Cs2AgBiCl6 double perovskite (Fm-3m), -0.75% biaxial strain in the (001) plane
functional: DFT-HSE06
theoretical lowest direct bandgap: 3.920 eV
directional harmonic mean hole mass ⟨1/m_h*⟩⁻¹: 0.439 m_0
strain energy: 0.485 meV per atom
mean in-plane normal stress in the tension-positive convention: -0.297 GPa

As2BaZn2 (P-3m1)
functional: vdW-DF-C09
V/N: 23.8 Å^3/atom
experiment: As2BaZn2 (Pnma): volume = 23.19 Å³/atom (diffraction)

Nb4Ta3 (I4/mmm)
functional: MACE-MPA-0 (machine-learned potential)
stiffness matrix element C44: 4.48 GPa
ν_VRH: 0.459
polycrystalline longitudinal elastic wave velocity v_l: 4.010 km s⁻¹
polycrystalline shear wave velocity: 1.099 km s⁻¹
Debye temperature Θ_D from the average sound velocity: 141.7 K

AgAlMgSe3 (Cm)
functional: DFT-r2SCAN
theoretical lowest direct bandgap: 1.444 eV

iron oxychloride (P2/c)
functional: rVV10
polycrystalline shear modulus in the Voigt-Reuss-Hill approximation: 25.14 GPa
VRH Young's modulus: 63.52 GPa
highest spin magnetic moment among all atomic sites: 3.463 μB
ν_VRH: 0.263

Cd3S3Te2Zn2 (R3m)
functional: DFT-r2SCAN
stiffness matrix element C33: 99.33 GPa
stiffness matrix element C44: 16.25 GPa
ν_VRH: 0.340
polycrystalline longitudinal elastic wave velocity v_l: 3.954 km s⁻¹
polycrystalline shear wave velocity: 1.947 km s⁻¹
Debye temperature Θ_D from the average sound velocity: 217.9 K

Bi3In3Pd (I4mm)
functional: SCAN
remark: doubtful: it includes the strain energy of another functional's geometry
E_form: -0.01 eV atom⁻¹

Y4Au3Zn (P4/mmm), -1% biaxial strain in the (001) plane
functional: SCAN+rVV10
theoretical band gap: 0.00 eV

Hg2InY2 (P4/mbm)
functional: DFT-r2SCAN
V/N: 25.5 Å^3/atom

CoIr2Pd2 (I4/mmm)
functional: DFT (LDA)
net magnetization: 0.21 μB per atom

NiPdSi (P4/nmm)
functional: DFT-r2SCAN
E_form: -0.49 eV atom⁻¹

LaY2B6 (R-3m), +3% biaxial strain in the (0001) plane, other dimensions held
functional: DFT-PBEsol
remark: doubtful
strain energy: 18.73 meV per atom

IrLaPdSb2 (P4/nmm), ε_[001] = -3%, uniaxial
functional: DFT-r2SCAN
V/N: 22.3 Å^3/atom

Cl6RaSn (R-3)
functional: PET-MAD-S 1.6 (machine-learned potential)
E_form: -1.82 eV atom⁻¹

FeH4Na2 (Fmmm), magnetic moments in a 120° spiral
functional: SOGGA
net magnetization: 0.00 μB per atom

AgBa2Pd2 (C2/c), with the lattice vectors of Sr2Pd2Ag
functional: DFT-r2SCAN
bulk modulus B_0: 71 GPa